Simulation summary

Zn₂MgS₃ (P3m1, No. 156), (0001)-plane biaxial strain: -0.5% | DD-r2SCANH | calculated Eg 4.19 eV
Cd₄SnSe₂Te₃ (Cm, No. 8), using the SnGe₄Se₂Te₃ cell parameters | AM05 | calculated Eg 0.00 eV
Ca₂SrBaSb₂ (I4mm, No. 107) | HSE06 | calculated Eg 0.36 eV
CdMg₃Se₄ (R3̄m, No. 166), using the Mg₃ZnSe₄ cell parameters | GW (G₀W₀@r2SCAN) | calculated Eg 2.23 eV
Ga₂In₂S₃Se (R3m, No. 160) | rVV10 | calculated Eg 0.40 eV
Ru₃Ag₂Co₃ (P3m1, No. 156), using the Co₃Ag₂Cu₃ cell parameters | HSE12s | calculated Eg 0.00 eV
Ni₂Ta₅ (I4/mmm, No. 139), using the Ta₅Pd₂ cell parameters | HISS | calculated Eg 0.00 eV
HfSnS2Se2 (Imm2) | HSE06 | calculated Eg 0.68 eV
ottemannite (tin sesquisulfide), [010] axis strained uniaxially by +0.5% | TASK | calculated Eg 1.54 eV [experiment: unstrained Sn2S3 (Pnma): band gap 1.14 eV (powder, optical measurement)]
Al4SiC4 (P63mc), +0.75% uniaxial strain along [11-20] | r2SCAN+D3(BJ)-ATM | calculated Eg 1.39 eV [experiment: unstrained Al4SiC4 (hexagonal wurtzite-type Al4SiC4, P63mc): band gap 2.5 eV (phase modulated spectroscopic ellipsometry)]
SnHgSe2 (P63mc) | r2SCAN+rVV10 | calculated Eg 0.43 eV
C₂V₃Mo (P3̄m1, No. 164) | OFR2 | calculated Eg 0.00 eV
AgC2N3 (Pnma), +2% biaxial strain in the (001) plane | B1WC | calculated Eg 4.95 eV
Pt₂NbSe₃Te₃ (P3m1, No. 156) | HSE12+SOC | calculated Eg 0.00 eV
LaPtSi (I41md), -1.5% biaxial strain in the (001) plane, other dimensions held | PBEsol | calculated Eg 0.00 eV [experiment: unstrained LaPtSi (tI12, I41md): band gap 0 eV (a metal, no gap)]
CuKCl₂ (R3̄m, No. 166), (0001)-plane biaxial strain: -1% | B1WC | calculated Eg 4.76 eV
InCu₂PdCo (P3m1, No. 156), using the CoPdAu₂In cell parameters | SCAN | calculated Eg 0.00 eV
Ge₃Si₅ (R3m, No. 160) | HSE06 | calculated Eg 1.00 eV
Al₄Te₃SeAt₄ (P1, No. 1) | r2SCAN+D4 | calculated Eg 1.63 eV
Zn₄CdSe₄Te (Cm, No. 8) | r2SCAN | calculated Eg 1.37 eV
Cd₃HgS₂Se₂ (Pmm2, No. 25) | HSE06 | calculated Eg 1.22 eV
NbTaAs₄ (Cm, No. 8) | HISS+SOC (remark: doubtful: so small a gap may close between the k-points) | calculated Eg 0.02 eV
TiSi3C4 (Pmm2), +0.5% biaxial strain in the (001) plane | LDA | calculated Eg 1.28 eV
L12-ordered Pt₃Ni | r2SCAN+SOC | calculated Eg 0.00 eV
Si₅C (I4̄m2, No. 119), at 10 GPa | HSE06 | calculated Eg 0.00 eV
Ir₃CoW₂ (R3̄m, No. 166) | PBEsol+DMFT (remark: not the ground state) | calculated Eg 0.00 eV
In₂CdSiO₆ (R3̄, No. 148) | HSE06 | calculated Eg 2.81 eV
Zn₃HgCd₂Te₆ (P3m1, No. 156) | revPBE0 | calculated Eg 1.95 eV
Pd₄Sr₄Sb₃As (Imm2, No. 44) | HSE06 | calculated Eg 0.00 eV
Zn₃HgS₂Se₂ (Cmm2, No. 35) | HISS | calculated Eg 2.30 eV
HgMgTe₂ (P4̄m2, No. 115), under biaxial strain of +1% in the (001) plane, other dimensions fixed | HSE06 | calculated Eg 1.30 eV
As₂S₂Se (R3̄m, No. 166), using the Sb₂S₂Se cell parameters | rVV10 | calculated Eg 0.31 eV [experiment: unstrained As2S2Se (amorphous): optical gap 2.1 eV]